ordered GaAs0.5Sb0.5 in P-4m2
functional: PET-OMAD-S (machine-learned potential)
volume per atom: 21 A^3/atom

Au2CuIn in P3m1
functional: SevenNet-l3i5 (machine-learned potential)
volume per atom: 18 A^3/atom

Zn3Bi2S2Cl8 in C2/m, biaxial ε∥ = -1%, (001) plane
functional: PBE+D3(BJ)
volume per atom: 23 A^3/atom

Cu2MgSiO4 in P-3m1
functional: SevenNet-0 (machine-learned potential)
volume per atom: 11 A^3/atom

Co5Pd3Pb2Ge2 in Pmm2, at 4.5 GPa
functional: PET-OMat-S (machine-learned potential)
volume per atom: 14 A^3/atom

ordered CoNiSi0.5Ge1.5 in Pm
functional: DFT (PBEsol)
volume per atom: 13 A^3/atom

indium(II) telluride (InTe) in P6_3/mmc
functional: DFT-LDA
volume per atom: 34 A^3/atom
experimental value: InTe (Fm-3m): volume = 29.22 Å³/atom (diffraction)

Mn5MoO8 in C2
functional: PBE+U
volume per atom: 13 A^3/atom

Pb2ZrTaO6 in P4/mmm, under 8 GPa
functional: optB88-vdW
volume per atom: 14 A^3/atom

NbSSe in P6_3mc
functional: DFT-LDA
volume per atom: 20 A^3/atom

C15 NbCo2 in Fd-3m, -1% biaxial strain in the (001) plane
functional: PET-MAD-S 1.6 (machine-learned potential)
volume per atom: 12 A^3/atom
experimental value: unstrained NbCo2 (Fd-3m): volume = 12.95 Å³/atom (diffraction)

hexagonal barium diiodide
functional: PET-OMat-S (machine-learned potential)
volume per atom: 44 A^3/atom
experimental value: BaI2 (Pnma): volume = 42.18 Å³/atom (diffraction)

half-Heusler MgNiBi
functional: PET-OMat-S (machine-learned potential)
volume per atom: 20 A^3/atom

Ag3Zn in Pm-3m
functional: PET-OMat-S (machine-learned potential)
volume per atom: 17 A^3/atom

Ag3BSe3 in R-3c
functional: SevenNet-0 (machine-learned potential)
remark: doubtful: it relaxed to a cell whose proportions differ from the given one's by over 8%
volume per atom: 25 A^3/atom

Ti3C2Al in P63/mmc
functional: DFT (PBEsol)
volume per atom: 12 A^3/atom

ordered Ta1.5Nb1.5C2 in P3m1
functional: MACE-MPA-0 (machine-learned potential)
volume per atom: 13 A^3/atom

Al3B5N8 in P3m1
functional: PBE+D3(BJ)
volume per atom: 10 A^3/atom

AgBiSe2 in P3m1
functional: MACE-MPA-0 (machine-learned potential)
volume per atom: 33 A^3/atom
experimental value: AgBiSe2 (R-3m): volume = 24.77 Å³/atom (diffraction)

Cd2Al in I4/mmm
functional: DFT (PBE)
volume per atom: 21 A^3/atom

TaNbSe5 in Amm2, under 1.5 GPa
functional: DFT (PBEsol)
volume per atom: 27 A^3/atom

AuSbSe2 in R3m
functional: MACE-MPA-0 (machine-learned potential)
volume per atom: 27 A^3/atom

ordered PbS0.5Se0.5 in P4/mmm, under uniaxial strain of +1% in the [001] direction
functional: TPSS
volume per atom: 28 A^3/atom

Y3Sc3AlN7 in R3m
functional: DFT (PBE)
volume per atom: 12 A^3/atom